First-principles data

| Crystal | Symmetry | System | Functional | Remark | Result | lab value |
|---|---|---|---|---|---|---|
| YIr₃ | No. 12 | neutral interstitial H atom, 36-atom cell, Y-rich | BEEF-vdW | doubtful: it includes the strain energy of another functional's geometry | formation enthalpy 0.7 eV | - |
| Fr₂PdAs | No. 38 | - | PET-MAD-S 1.6 (machine-learned potential) | - | average volume per atom 36 Å³ per atom | - |
| Ag₃AsO₄ (silver(I) arsenate) | No. 218 | substitutional Ti on the As site, 1 in 4 | PBEsol | - | substitutional energy -4.0 eV | - |
| FeAl₅ | No. 140 | - | HISS | - | electronic DOS in a window of about ±0.4 eV centered on the Fermi energy 0.388 states/eV per atom | - |
| CaRuCoSi₂ | No. 119 | substitutional Ni on the Co site, 1 in 5 | SevenNet-0 (machine-learned potential) | - | substitutional energy -0.3 eV | - |
| Mo₄Cr₃ | No. 65 | substitutional W on the Mo site (14-fold site), 1 in 16 | r²SCAN | - | electronic DOS in a window of about ±0.4 eV centered on the Fermi energy 0.893 states/eV per atom | - |
| La₂YNi | No. 62 | (100) face, 10.4 Å film | PBEsol | - | work function Φ 3.0 eV | - |
| In₃GaSe₂S₂ | No. 6 | - | rev-vdW-DF2 | - | average volume per atom 27 Å³ per atom | - |
| Mg₃CdO₄ | No. 65 | substitutional N on the O site (next to 1 Cd and 5 Mg), 1 in 16 | r²SCAN | doubtful | calculated maximum bandgap in the neighbourhood of the Fermi energy 1.836 eV | - |
| chalcopyrite cadmium germanium phosphide | No. 122 | - | HSE06 | - | calculated band gap Eg 1.8 eV | band gap = 1.8 eV (0 K) |
| Mg₂SeI₂ | - | two-dimensional structure | HSE06 | - | cell parameter a 4.023 Å; thickness d from the bottommost to the topmost atom 6.496 Å | - |
| Zr₆VGa₂ | - | (101̄0) slab, about 13 Å thick (on the ordered crystal's own axes), with Al for the outermost Ga | optPBE-vdW | doubtful | net magnetic moment μ 0.0 μ_B/atom | - |
| CrIrNi | P21/m | (010) surface, 4.2 Å film | PBEsol | - | work function Φ 5.2 eV | - |
| ZrGa2Al | I-4m2 | - | PBEsol | - | second-order elastic constant C13 48.04 GPa; second-order elastic constant C33 210.1 GPa; second-order elastic constant C44 86.07 GPa; Poisson's ratio from the Hill-averaged bulk and shear moduli 0.201; longitudinal sound velocity vl (polycrystalline) 5.933 km/s; isotropic aggregate VS 3.628 km/s | - |
| double perovskite Ba₂CaTeO₆ | - | - | HSE06 | - | cell parameter a 8.399 Å; D_calc 6.035 g cm⁻³; mean nearest-neighbor separation 2.167 Å; minimum distance between any two atoms 1.921 Å | a = 8.354 Å (cubic double perovskite (elpasolite type), single crystal, 293 K, single-crystal X-ray diffraction), density = 6.04 g/cm³ (perovskite-type, X-ray density) |
| TiTaC | No. 156 | - | PET-OMat-S (machine-learned potential) | doubtful: the cell is unstable against strain in DFT | isotropic shear modulus μ (Hill approximation) 83.24 GPa; isotropic Young's modulus in the Voigt–Reuss–Hill (VRH) scheme 216.8 GPa; second-order elastic constant C11 375.2 GPa; second-order elastic constant C12 90.19 GPa; second-order elastic constant C13 87.05 GPa; second-order elastic constant C33 363.0 GPa | - |